Within GW (G₀W₀@PBE), Mg2STe (space group P3m1) is found to have a calculated smallest valence-to-conduction band gap at the same k-point of 2.877 eV. Sn3GeO8 (space group P2) (-1% uniaxial strain parallel to [010]) was studied in HSE06@PBE, where its calculated smallest valence-to-conduction band gap at the same k-point equals 3.067 eV. Within DFT-LDA, HfSnSi2O8 (space group I-4m2) (-1.5% isotropic strain within the (001) plane) is found to have a calculated smallest valence-to-conduction band gap at the same k-point of 2.962 eV. Within PBE0@PBE, Sn3GeSi2N8 (space group Pm) (+1.6% biaxial strain in the (010) plane) is found to have a calculated smallest valence-to-conduction band gap at the same k-point of 2.861 eV. Within DFT-LDA, Y2In3BN6 (space group Cm) is found to have a calculated smallest valence-to-conduction band gap at the same k-point of 0.865 eV. zinc blende aluminum phosphide (+1% isotropic strain within the (001) plane) was studied in HSE06@PBE, where its calculated smallest valence-to-conduction band gap at the same k-point equals 4.002 eV. When unstrained AlP (F-43m) is measured, the smallest direct gap is 3.62 eV. Within HSE06@PBE, RbInS2 (space group I-42d) (at 1.5 GPa) is found to have a calculated smallest valence-to-conduction band gap at the same k-point of 2.844 eV. InAlO3 (space group Cm) was studied in GW (G₀W₀@PBE), where its calculated smallest valence-to-conduction band gap at the same k-point equals 3.772 eV. Within PBE0+D4, In5P3As2 (space group Imm2) is found to have a calculated smallest valence-to-conduction band gap at the same k-point of 1.593 eV. As measured, In5P3As2 (alloy, F-43m) has a band gap of 0.93 eV (film, 4 K, photoluminescence). Within PBE+D3(BJ), WMoS4 (space group P-6m2) (-2.4% isotropic strain within the (0001) plane) is found to have a calculated smallest valence-to-conduction band gap at the same k-point of 1.847 eV. Experimentally, unstrained Mo0.5W0.5S2 (alloy, P63/mmc) has a smallest direct gap of 1.86 eV (300 K, A exciton transition energy, exciton binding not added). HfSnS2Se2 (space group P3m1) was studied in DFT-LDA, where its calculated smallest valence-to-conduction band gap at the same k-point equals 1.097 eV. Within DFT (PBE), HfZrGe2O8 (space group Pmmm) is found to have a calculated smallest valence-to-conduction band gap at the same k-point of 0.947 eV. Within HSE06@PBE, Al8P3As5 (space group Cm) (Cm configuration, 50% heteroatomic pairs) is found to have a calculated smallest valence-to-conduction band gap at the same k-point of 2.201 eV. Within HSE06@PBE, MgCdSn2O6 (space group R3) (+3% uniaxial strain along [0001]) is found to have a calculated smallest valence-to-conduction band gap at the same k-point of 3.407 eV. TiGeO4 (space group Pnc2) (lattice parameters set to SnGeO4 values) was studied in HSE03, where its calculated smallest valence-to-conduction band gap at the same k-point equals 3.403 eV. CaH12O6Br2 (space group P321) was studied in vdW-DF-cx, where its calculated smallest valence-to-conduction band gap at the same k-point equals 4.366 eV.